Computed values

compound, symmetry, theory, result, expt.
bcc V, -, revPBE+D3, longitudinal speed of sound 6.24 km/s; transverse speed of sound 2.51 km/s; Debye temperature 356 K, "longitudinal speed of sound 6.02 km/s, transverse speed of sound 2774 m/s (293 K), Debye temperature 380 K (calorimetric, low-temperature limit)"
bcc Ta, -, rev-vdW-DF2, longitudinal speed of sound 4.15 km/s; transverse speed of sound 1.97 km/s; Debye temperature 251 K, "longitudinal speed of sound 4.1 km/s (polycrystal, 293 K), transverse speed of sound 2.031 km/s (298 K, quasi-isotropic), Debye temperature 240 K (bcc)"
half-Heusler LuPtBi, F-43m, rVV10, longitudinal speed of sound 3.30 km/s; transverse speed of sound 1.69 km/s; Debye temperature 191 K, "Debye temperature 190 K (cubic half-Heusler, calorimetric, specific heat)"
Eu, Im-3m, r²SCAN+D3, longitudinal speed of sound 2.21 km/s; transverse speed of sound 1.29 km/s; Debye temperature 119 K, "Eu (phase not stated): Debye temperature 118 K (from elastic constants, at 0 K)"
Heusler LiPd₂Ge, "Fm3̄m, #225", optB88-vdW, longitudinal speed of sound 4.28 km/s; transverse speed of sound 1.78 km/s; Debye temperature 232 K, "Debye temperature 244 K (from the heat capacity's T³ term, on a polycrystal)"
rock-salt LaN, Fm-3m, DFT-r2SCAN, longitudinal speed of sound 5.77 km/s; Debye temperature 405 K, Debye temperature 300 K (calorimetric)
cubic CoSe₂, "Pa3̄, #205", rVV10, longitudinal speed of sound 4.91 km/s; transverse speed of sound 2.82 km/s; Debye temperature 359 K, "Debye temperature 345 K (calorimetric, low-temperature specific heat)"
fluorite CaF₂, -, vdW-DF-cx, longitudinal speed of sound 6.55 km/s; transverse speed of sound 3.58 km/s; Debye temperature 496 K, "longitudinal speed of sound 6.68 km/s (fluorite), transverse speed of sound 3.659 km/s (fluorite, 298 K, Hill average of single-crystal constants, pulse ultrasonic), Debye temperature 474 K (fluorite, calorimetric)"
CsOs2O6, Fd-3m, DFT-PBEsol, longitudinal speed of sound 5.82 km/s; transverse speed of sound 3.38 km/s; Debye temperature 458 K, Debye temperature 232 K (β-pyrochlore)
V4O7, P-1, rVV10, longitudinal speed of sound 8.23 km/s; transverse speed of sound 4.25 km/s; Debye temperature 649 K, Debye temperature 729 K
orpiment (As2S3), P21/c, optB88-vdW, longitudinal speed of sound 3.30 km/s; transverse speed of sound 1.94 km/s; Debye temperature 206 K, "As2S3 (amorphous): longitudinal speed of sound 2.6 km/s (298 K), transverse speed of sound 1.49 km/s (290 K), Debye temperature 171 K (from elastic constants, sound velocities)"
hexagonal BaSn₅, "P6/mmm, #191", r²SCAN+D3, longitudinal speed of sound 3.06 km/s; transverse speed of sound 1.56 km/s; Debye temperature 164 K, "Debye temperature 182.5 K (hexagonal, AlB2-derived variant, single crystal, calorimetric, relaxation heat capacity)"
perovskite SmCrO₃, -, DFT (LDA), longitudinal speed of sound 6.68 km/s; transverse speed of sound 3.51 km/s; Debye temperature 528 K, -
Ni3Sn-type Mg₃Cd, -, revPBE+D3, longitudinal speed of sound 4.74 km/s; transverse speed of sound 2.73 km/s; Debye temperature 331 K, Debye temperature 290 K
orthorhombic LuNiC₂, "Amm2, #38", optB86b-vdW, longitudinal speed of sound 5.79 km/s; transverse speed of sound 3.35 km/s; Debye temperature 487 K, "LuNiC2 (monoclinic CDW superstructure, Cm): Debye temperature 500 K (single crystal, calorimetric, low temperature specific heat)"
CdSiP₂ chalcopyrite, -, r²SCAN+D3, longitudinal speed of sound 5.97 km/s; transverse speed of sound 3.26 km/s; Debye temperature 389 K, Debye temperature 282 K (chalcopyrite)
AuBe5-type ZrNi₅, "F4̄3m, #216", optB86b-vdW, longitudinal speed of sound 6.07 km/s; transverse speed of sound 3.25 km/s; Debye temperature 468 K, Debye temperature 485 K (AuBe5 type)
rhombohedral B₄C, -, r²SCAN+D3, longitudinal speed of sound 14.0 km/s; transverse speed of sound 8.70 km/s; Debye temperature 1464 K, "longitudinal speed of sound 13780 m/s, or 13.78 km/s (rhombohedral, 300 K, near B4C), transverse speed of sound 8.84 km/s (ceramic, 298 K, ultrasonic), Debye temperature 1300 K (rhombohedral)"
cubic Fe₃Si, "Fm3̄m, #225", PBE+D3, longitudinal speed of sound 6.94 km/s; transverse speed of sound 3.79 km/s; Debye temperature 563 K, Debye temperature 501 K (from elastic constants at 0 K)
K2NiF4-type Sr₂RuO₄, -, r²SCAN+D3, longitudinal speed of sound 6.58 km/s; transverse speed of sound 3.67 km/s; Debye temperature 505 K, "Debye temperature 417 K (polycrystal, calorimetric, low-temperature limit, fit 4-12 K, relaxation calorimetry)"
ferroelectric LiTaO3, R3c, vdW-DF-cx, longitudinal speed of sound 5.81 km/s; transverse speed of sound 3.47 km/s; Debye temperature 521 K, "longitudinal speed of sound 6.19 km/s (acoustic velocity for backward Brillouin scattering), transverse speed of sound 3.514 km/s (trigonal, 298 K, Hill average of single-crystal elastic constants), Debye temperature 504 K (from elastic constants, tantalum-rich crystal)"
V₂CAs MAX phase, -, revTPSS, longitudinal speed of sound 7.55 km/s; transverse speed of sound 4.34 km/s; Debye temperature 627 K, "Debye temperature 444 K (211 MAX phase, calorimetric)"
chalcopyrite CuGaSe₂, -, vdW-DF-cx, longitudinal speed of sound 4.36 km/s; transverse speed of sound 2.26 km/s; Debye temperature 266 K, Debye temperature 275 K (chalcopyrite)
YAG (Y₃Al₅O₁₂), "Ia3̄d, #230", vdW-DF2, longitudinal speed of sound 8.33 km/s; transverse speed of sound 4.88 km/s; Debye temperature 714 K, "longitudinal speed of sound 8.6 km/s (garnet, single crystal), transverse speed of sound 4.94 km/s (garnet, 298 K, zero-pressure intercept of fit to high-pressure data, sideband fluorescence), Debye temperature 747 K (garnet, from elastic constants)"